{"compound": "Mg₂TiO₄", "space_group": "P4₁22", "method": "r²SCAN", "ΔH_f [eV atom⁻¹]": -3.2, "experiment": "Mg2TiO4 (Fd-3m): formation enthalpy = -2164 kJ/mol (298 K)"}
{"compound": "YTi₀.₃₇₅V₀.₆₂₅O₃", "space_group": "Pnma", "system": "disordered solid solution", "method": "r2SCAN+U", "ΔH_f [eV atom⁻¹]": -3.4}
{"compound": "triclinic IrTe2", "space_group": "P-1", "method": "r2SCAN+rVV10", "ΔH_f [eV atom⁻¹]": -0.3}
{"compound": "Cu₂PS₅", "space_group": "P1", "method": "r2SCAN+rVV10", "ΔH_f [eV atom⁻¹]": -0.2}
{"compound": "Cr₃SeBr₇", "space_group": "P3m1", "method": "r2SCAN+U+rVV10", "ΔH_f [eV atom⁻¹]": -0.9}
{"compound": "Y₁.₂₅Ca₀.₇₅Ru₂O₇", "space_group": "Fd3̄m", "system": "disordered solid solution", "method": "r²SCAN", "ΔH_f [eV atom⁻¹]": -2.3}
{"compound": "GaN₀.₉₂₇As₀.₀₇₃", "space_group": "F4̄3m", "system": "disordered solid solution", "method": "r²SCAN", "ΔH_f [eV atom⁻¹]": -0.5}
{"compound": "Ni₆Si₂B", "space_group": "P6̄2m", "method": "r²SCAN", "ΔH_f [eV atom⁻¹]": -0.5}
{"compound": "ZnTaSbO₆", "space_group": "P4₂/mnm", "system": "disordered solid solution", "method": "r²SCAN", "ΔH_f [eV atom⁻¹]": -2.2}
{"compound": "PuOI", "space_group": "P4/nmm", "method": "r2SCAN+rVV10", "ΔH_f [eV atom⁻¹]": -2.7}
{"compound": "BaMo₀.₂₅Sn₀.₇₅O₃", "space_group": "Pm3̄m", "system": "disordered solid solution", "method": "r2SCAN+U", "ΔH_f [eV atom⁻¹]": -2.6}
{"compound": "C₁₀H₈Cl₂Cu₂N₂", "space_group": "P2₁/c", "method": "r2SCAN+rVV10", "ΔH_f [eV atom⁻¹]": -0.1}
{"compound": "As₁.₄₆₇Sb₀.₅₃₃Te₃", "space_group": "R3̄m", "system": "disordered solid solution", "method": "r2SCAN+rVV10", "ΔH_f [eV atom⁻¹]": 0.0}
{"compound": "Hf₃Co₈Cu", "space_group": "R3m", "method": "r²SCAN", "ΔH_f [eV atom⁻¹]": -0.2}
{"compound": "Ge0.633Cr0.367Te", "space_group": "R3m", "system": "random alloy", "method": "r2SCAN+rVV10", "ΔH_f [eV atom⁻¹]": -0.1}
{"compound": "Ag3SbBr8", "space_group": "R-3m", "method": "r2SCAN+rVV10", "ΔH_f [eV atom⁻¹]": -0.4}
{"compound": "SrZnSi", "space_group": "P6₃/mmc", "method": "r²SCAN", "ΔH_f [eV atom⁻¹]": -0.5}
{"compound": "RuSe₂", "space_group": "P2₁/m", "method": "r2SCAN+rVV10", "ΔH_f [eV atom⁻¹]": -0.4, "experiment": "RuSe2 (Pa-3): formation enthalpy = -160 kJ/mol (at 298 K, from decomposition pressures)"}
{"compound": "Sr2NiCu", "space_group": "P63/mmc", "method": "r2SCAN+rVV10", "ΔH_f [eV atom⁻¹]": 0.0}
{"compound": "ScPTe", "space_group": "Pmmn", "method": "r2SCAN+rVV10", "ΔH_f [eV atom⁻¹]": -1.1}
{"compound": "V₀.₃₇₅Ge₀.₆₂₅O₂", "space_group": "P4₂/mnm", "system": "disordered solid solution", "method": "r2SCAN+U", "ΔH_f [eV atom⁻¹]": -2.1}
{"compound": "Sr₂ZnTeO₆", "space_group": "C2/m", "method": "r²SCAN", "ΔH_f [eV atom⁻¹]": -2.2}
{"compound": "Sr2CoIrSi2", "space_group": "P-4m2", "method": "r2SCAN+rVV10", "ΔH_f [eV atom⁻¹]": -0.6}
{"compound": "La₄P₂Se", "space_group": "R3̄m", "method": "r2SCAN+rVV10", "ΔH_f [eV atom⁻¹]": -1.7}